First-principles data

| crystal | symmetry | theory | static dielectric constant | measured |
|---|---|---|---|---|
| TaON | I41md | r2SCAN | 31.8 | - |
| orthorhombic Cs2Ni3S4 | Fmmm, No. 69 | r2SCAN | 8.5 | - |
| orthorhombic K3Ag2Cl5 | Imm2, No. 44 | r2SCAN+rVV10 | 7.2 | - |
| rhombohedral Zr3N4 | R-3m, No. 166 | r2SCAN+rVV10 | 64.4 | Zr3N4 (amorphous): static permittivity 36 (film, grown by atomic layer deposition) |
| triclinic RbLiBe2F6 | P1, No. 1 | r2SCAN+rVV10 | 4.6 | - |
| orthorhombic Rb2AuP | Cmcm, No. 63 | r2SCAN+rVV10 | 10.8 | - |
| KNaSe2S | P21 | r2SCAN+rVV10 | 11.2 | - |
| CaPb2Cl6 | I4/mmm | r2SCAN+rVV10 | 18.8 | - |
| cubic Ca4Ga3Al3O12Te | P-43n, No. 218 | r2SCAN | 8.8 | - |
| orthorhombic BiSeCl | Pnma, No. 62 | r2SCAN+rVV10 | 31.5 | - |
| tetragonal RbBr3 | P4/mmm, No. 123 | r2SCAN+rVV10 | 16.7 | - |
| wurtzite BeO | P6_3mc, No. 186 | r2SCAN | 6.9 | static permittivity 7.35 (293 K, dielectric measurement at 2 MHz) |
| BaAl2Te4 | P4/nbm | r2SCAN+rVV10 | 9.3 | - |
| rhombohedral K3NaF4 | R-3m, No. 166 | r2SCAN | 5.9 | - |
| K2MgSe2 | Ibam | r2SCAN+rVV10 | 7.1 | - |
| Li2TiO3 | C2/m | HSE06 | 29.9 | Li2TiO3 (C2/c): static permittivity 24.01 (ceramic, microwave frequency, sintered with LiF aid) |
| rhombohedral Na2NbVO6 | R3, No. 146 | PBEsol | 17.8 | - |
| LuOI | Pmmn | r2SCAN+D4 | 8.1 | - |
| rhombohedral RbBe2(BO3)F2 | R32, No. 155 | r2SCAN | 4.8 | - |
| monoclinic SnS | P2_1/m, No. 11 | r2SCAN+rVV10 | 45.0 | SnS (orthorhombic, distorted NaCl, Pnma): static permittivity 32 |
| K2NiF4-type Rb2ZnF4 | I4/mmm | r2SCAN | 6.6 | - |
| Sn3Se2Br2 | C2/m | r2SCAN+rVV10 | 146.0 | - |
| GeOsS | Pmn21 | r2SCAN | 27.5 | - |
| hexagonal Ba2CaBr6 | P-62m, No. 189 | r2SCAN | 11.4 | - |
| orthorhombic KTaP2O6(P2O7) | P2_12_12_1, No. 19 | r2SCAN | 7.4 | - |
| NaSbS2 | R-3m | PBEsol | 75.8 | - |
| monoclinic V2Te4O13 | P2_1/c, No. 14 | r2SCAN+D4 | 21.6 | - |
| CsTa(BO3)2 | R3m | r2SCAN | 8.4 | - |
| monoclinic CsRb2LuF6 | P2_1/c, No. 14 | r2SCAN | 8.1 | - |
| Te7O12F4 | C2 | r2SCAN+rVV10 | 19.0 | - |
| hexagonal ScGa(CN2)3 | P-6c2, No. 188 | r2SCAN | 11.9 | - |
| orthorhombic Na4Si5O12 | Ima2, No. 46 | r2SCAN+rVV10 | 4.6 | - |